Simulation summary

| compound | space group | case | measured | method | remark | result |
|---|---|---|---|---|---|---|
| Ru7IrO16 | Immm | - | - | DFT-r2SCAN | - | S11 at 0 K 2.32 1/TPa; S22 at 0 K 2.35 1/TPa; S33 at 0 K 2.47 1/TPa; S12 at 0 K 0.13 1/TPa; S13 at 0 K -0.86 1/TPa; S23 at 0 K -0.87 1/TPa |
| InAl3P4 | P-43m | at 600 K | - | DFT-r2SCAN | - | lattice thermal conductivity 15 W/m·K; monoisotopic lattice thermal conductivity 15 W/m·K; lattice thermal conductivity κL for 100 nm grains 8.3 W/m·K; lattice thermal diffusivity 8.5 mm²/s; volumetric heat capacity at constant volume 1.82 MJ/(m³ K); heat-capacity-weighted phonon–phonon linewidth in per cent of frequency 0.96 |
| Tl4HgBr6 | P4/mnc | - | - | r²SCAN+rVV10 | - | isochoric specific heat capacity (298 K) 0.181 J g⁻¹ K⁻¹ |
| Ga3AsTeSe2 | Cm | - | - | r²SCAN+SOC | The undoped crystal's own electrons and holes change the coefficient by 10 μV/K or more up to 10¹⁸ per cm³ at 600 K and up to 10¹⁹ at 900 K, and the second set's often at heavier doping and lower temperature too. Those values, of which some even have their sign reversed, hang on the gap, and on giving electrons and holes the same relaxation time. r2SCAN usually makes a gap too narrow. HSE06 gives these bands a gap of 0.85 eV | electrical conductivity per relaxation time σ/τ of the undoped material at room temperature 0.00035 ×10¹⁸ per Ω m s; electrical conductivity per relaxation time σ/τ of the undoped material at 600 K 0.058 ×10¹⁸ per Ω m s; electrical conductivity per relaxation time σ/τ of the undoped material at 900 K 0.40 ×10¹⁸ per Ω m s |
| KSbB2O6 | Cc | - | - | DFT-r2SCAN | - | wavenumber of the most intense infrared band 1358 cm⁻¹; IIR of the strongest band 2125 km/mol; sum of infrared (IR) band intensities 8355 km/mol; highest polar longitudinal optical phonon frequency 1499 cm⁻¹ |
| TeSeO | P2₁/m, no. 11 | electrons | - | r²SCAN+SOC | - | Seebeck coefficient α for a doping density of 1e+18/cm³ at 600 K -563 μV/K; Seebeck coefficient α for a doping density of 1e+19/cm³ at 600 K -367 μV/K; Seebeck coefficient α for a doping density of 1e+20/cm³ at 600 K -189 μV/K; Seebeck coefficient α for a doping density of 1e+21/cm³ at 600 K -85 μV/K |
| Sc4O4S3 | Amm2 | - | - | DFT-r2SCAN | - | C11 242 GPa; C12 73.5 GPa; C13 52.1 GPa; C22 251 GPa; C23 63.9 GPa; C33 197 GPa |
| CaSnIrO₆ | P3̄1c, no. 163 | at 300 kelvin | - | DFT-r2SCAN | - | phonon frequency at which cumulative κ_lat reaches 50% of the total 67 cm⁻¹; phonon frequency at which cumulative κ_lat reaches 90% of the total 140 cm⁻¹ |
| ZnIn2Se2S2 | P1 | electrons | - | HSE06+SOC | - | Seebeck coefficient α for a doping density of 1e+18/cm³ at 900 K -428 μV/K; Seebeck coefficient α for a doping density of 1e+19/cm³ at 900 K -236 μV/K; Seebeck coefficient α for a doping density of 1e+20/cm³ at 900 K -87 μV/K |
| sodalite-type Ca₄Al₆O₁₂Te | - | holes | - | r²SCAN+SOC | The holes are so heavy that they may hop rather than move in bands, which the calculation assumes | Seebeck coefficient α for a doping density of 1e+18/cm³ at 900 K 791 μV/K; Seebeck coefficient α for a doping density of 1e+19/cm³ at 900 K 592 μV/K; Seebeck coefficient α for a doping density of 1e+20/cm³ at 900 K 393 μV/K; Seebeck coefficient α for a doping density of 1e+21/cm³ at 900 K 187 μV/K |
| Zr₃Pd₄As₄ | Pm, no. 6 | - | - | HSE06+SOC | - | Seebeck coefficient α (undoped, direction of maximum σ, T = 300 K) 2 μV/K; Seebeck coefficient α (undoped, direction of maximum σ, T = 600 K) 6 μV/K; Seebeck coefficient α (undoped, direction of maximum σ, T = 900 K) 14 μV/K; intrinsic Seebeck coefficient along the second most conductive axis at room temperature -4 μV/K; intrinsic Seebeck coefficient along the second most conductive axis at 600 K -9 μV/K; intrinsic Seebeck coefficient along the second most conductive axis at 900 K -13 μV/K |
| Ga₇S₁₀ | R32, no. 155 | electrons | - | r²SCAN+SOC | - | peak τ-scaled power factor σS²/τ at room temperature 12 ×10¹⁰ W/(m K² s); peak τ-scaled power factor σS²/τ at 600 K 18 ×10¹⁰ W/(m K² s); peak τ-scaled power factor σS²/τ at 900 K 20 ×10¹⁰ W/(m K² s) |
| GaSnF₅ | C2/c, no. 15 | holes | - | HSE06+SOC | - | Seebeck coefficient α for a doping density of 1e+18/cm³ at 600 K 806 μV/K; Seebeck coefficient α for a doping density of 1e+19/cm³ at 600 K 607 μV/K; Seebeck coefficient α for a doping density of 1e+20/cm³ at 600 K 408 μV/K; Seebeck coefficient α for a doping density of 1e+21/cm³ at 600 K 207 μV/K |
| barium aluminum borate difluoride | P6₃/m, no. 176 | - | - | DFT-r2SCAN | - | Ba root mean square displacement (1D RMSD) at 0 K 0.038 Å; Al root mean square displacement (1D RMSD) at 0 K 0.045 Å; B root mean square displacement (1D RMSD) at 0 K 0.052 Å; O root mean square displacement (1D RMSD) at 0 K 0.057 Å; F root mean square displacement (1D RMSD) at 0 K 0.065 Å |
| Cu3VSe4 | P-43m | at 600 K | - | DFT-r2SCAN | - | phonon frequency at which cumulative κ_lat reaches 50% of the total 41 cm⁻¹; phonon frequency at which cumulative κ_lat reaches 90% of the total 67 cm⁻¹ |
| tantalum(V) oxide | Pmmn, no. 59 | - | Ta2O5 (phase not stated): formation enthalpy = -2100 kJ/mol (298 K) | DFT-r2SCAN | - | ΔEf -3.08 eV atom⁻¹ |
| Ti6CN2 | P42/mnm | - | - | DFT-r2SCAN | - | Ti root mean square displacement (1D RMSD) at 0 K 0.039 Å; C root mean square displacement (1D RMSD) at 0 K 0.052 Å; N root mean square displacement (1D RMSD) at 0 K 0.050 Å |
| YPtSb | F-43m | - | - | DFT-r2SCAN | - | electron Fröhlich coupling constant 0.026; electron polaron binding energy Ep 0.50 meV; polaronic electron mass 0.053 m0; hole Fröhlich coupling constant 0.054; polaron binding energy Ep (holes) 1.1 meV; m_pol (holes) 0.25 m0 |
| Sn₂B₂O₅ | P1, no. 1 | electrons | - | r²SCAN+SOC | - | Seebeck coefficient α for a doping density of 1e+18/cm³ at 900 K -686 μV/K; Seebeck coefficient α for a doping density of 1e+19/cm³ at 900 K -488 μV/K; Seebeck coefficient α for a doping density of 1e+20/cm³ at 900 K -292 μV/K; Seebeck coefficient α for a doping density of 1e+21/cm³ at 900 K -106 μV/K |
| HfZrTiNi₃PdAs₄ | Pm, no. 6 | - | - | r²SCAN+SOC | The undoped crystal's own electrons and holes change the coefficient by 10 μV/K or more up to 10²⁰ per cm³ at 300 K, up to 10²¹ at 600 K and up to 10²¹ at 900 K, and the second set's often at heavier doping and lower temperature too. Those values, of which some even have their sign reversed, hang on the overlap, and on giving electrons and holes the same relaxation time. r2SCAN can close a real gap. HSE06 gives these bands no gap | intrinsic Seebeck coefficient at room temperature with DOS scattering 17 μV/K; intrinsic Seebeck coefficient at 600 K with DOS scattering 26 μV/K; intrinsic Seebeck coefficient at 900 K with DOS scattering 29 μV/K |
| CrGeTe3 | R-3 | at 300 K | thermal conductivity = 5.34 W/(m K) (single crystal, in the basal plane, 300 K, in-plane total conductivity), thermal conductivity = 1.4 W/(m K) (polycrystal, 95% dense, 295 K, laser flash) | r²SCAN+rVV10 | - | lattice thermal conductivity κL in the a direction 12 W/m·K; b-axis lattice thermal conductivity 12 W/m·K; c-axis phonon thermal conductivity kph 1.5 W/m·K |
| diindium triselenide | Imm2, no. 44 | - | - | r²SCAN+SOC | The undoped crystal's own electrons and holes change the coefficient by 10 μV/K or more up to 10¹⁸ per cm³ at 600 K and up to 10¹⁹ at 900 K, and the second set's often at heavier doping and lower temperature too. Those values, of which some even have their sign reversed, hang on the gap, and on giving electrons and holes the same relaxation time. r2SCAN usually makes a gap too narrow. HSE06 gives these bands a gap of 1.14 eV | intrinsic S at 600 K -384 μV/K; intrinsic S at 900 K -261 μV/K |
| LiNi₂P₃O₁₀ | P2₁/m, no. 11 | at 300 kelvin | - | r²SCAN+U | - | lattice thermal conductivity 5.5 W/m·K; monoisotopic lattice thermal conductivity 5.6 W/m·K; lattice thermal conductivity κL for 100 nm grains 3.7 W/m·K; lattice thermal diffusivity 2.2 mm²/s; volumetric heat capacity at constant volume 2.53 MJ/(m³ K); heat-capacity-weighted phonon–phonon linewidth in per cent of frequency 2.0 |
| Ba₄GeI₄ | C2/m, no. 12 | at 300 kelvin | - | r²SCAN+rVV10 | - | median phonon mean free path for heat conduction 19 nm; median group velocity vg of the heat carriers 1.3 km/s; τ_median of heat-conducting phonons 13 ps |